Computed values

* Cr1 F5 S1 Zn1 (P1, #1): DFT-PBEsol maximum local spin moment 2.487 μ_B
* RuCo2Ni (P-6m2): DFT-HSE06 maximum local spin moment 2.140 μ_B
* iron oxybromide (P2/c, #13): SOGGA11 maximum local spin moment 3.633 μ_B
* Cl1 Pr1 Te1 (P4/nmm, #129), Se dopant on a Cl site ($\mathrm{Se_{Cl}}$), x_Se = 25%: HSEsol (remark: doubtful) maximum local spin moment 1.919 μ_B
* Ba2 La1 O6 Ru1 (P-1, #2): DFT (LDA) (remark: not the ground state; doubtful: the moment doesn't fit the electron count, so bands are partly filled on this k-mesh) maximum local spin moment 1.849 μ_B [measured: ordered moment 1.96 μB (powder, for Ru, neutron diffraction)]
* Cr1 Ga1 Mg14 (P-6m2, #187), neutral interstitial Ga ($\mathrm{Ga_{i}}$), 32-atom host supercell: DFT-PBEsol (remark: doubtful: the result may have an error that comes from the set-up or the analysis) maximum local spin moment 3.823 μ_B
* Co1 O2 Se2 Sr2 Zn1 (Cm, #8): DFT-PBEsol maximum local spin moment 1.929 μ_B
* Ba1 Ir1 O6 Sb1 (P312, #149): BLYP maximum local spin moment 1.043 μ_B
* Sr2SbBr (R-3m), neutral Sb vacancy, 28-atom cell: TASK maximum local spin moment 0.018 μ_B
* As2 Ba1 Ni1 Ti1, (100)-oriented slab, ~12 Å thick, outermost Ti replaced by Hf: DFT-HSE06 maximum local spin moment 0.844 μ_B
* Mo1 O6 Sn2 (P4$_2$/mnm, #136), (001)-oriented surface, t$_{film}$ = 14.6 Å: DFT-HSE06 maximum local spin moment 1.263 μ_B
* zircon-type EuCrO$_4$, (100)-oriented surface, t$_{film}$ = 3.6 Å: SOGGA maximum local spin moment 6.410 μ_B
* Cu1 O14 S2 Sc2 Te2 (P-1, #2): DFT-PBEsol maximum local spin moment 0.597 μ_B
* Ce4Cu4O4Te3S (I4mm): DFT-PBEsol maximum local spin moment 0.902 μ_B, CeCuOTe–CeCuOS mixing energy (P4/nmm endmembers as reference) 8.537 meV atom⁻¹
* Co1 Cu1 F6 (C2/m, #12), Ag dopant on a Cu site ($\mathrm{Ag_{Cu}}$), 1 of 4 replaced: HISS maximum local spin moment 3.340 μ_B
* Ti2Mo2CN3 (P3m1), Nb substituting for Ti (next to 3 C and 3 N), 1 in 8: v2-sregTM maximum local spin moment 0.369 μ_B
* Ca3 O6 Ru1 (R-3, #148): MS-PBEl maximum local spin moment 1.454 μ_B
* Cs1 Mo1 O3 (P2$_1$/m, #11), (110)-oriented surface, t$_{film}$ = 8.0 Å: DFT-HSE06 maximum local spin moment 0.936 μ_B
* F6 Fe1 Mg1 Sn1 (C2, #5): TASK maximum local spin moment 3.763 μ_B
* SrVO3 (P21/m), (010) surface, 7.9 Å film: HSEsol maximum local spin moment 0.796 μ_B
* Br2 Cl4 Cs2 Os1 (I4/mmm, #139): DFT-HSE06 maximum local spin moment 1.610 μ_B
* CrTe2I (C2/m): rVV10 maximum local spin moment 3.079 μ_B
* Ca2 I6 Mn1 (P-31m, #162), nanosheet, layer count 1: r2SCAN+rVV10 maximum local spin moment 4.656 μ_B
* Ag2 Cr2 S6 Si1 (C2/m, #12), (010)-oriented surface, t$_{film}$ = 15.4 Å: HSE12 (remark: not the ground state) maximum local spin moment 2.990 μ_B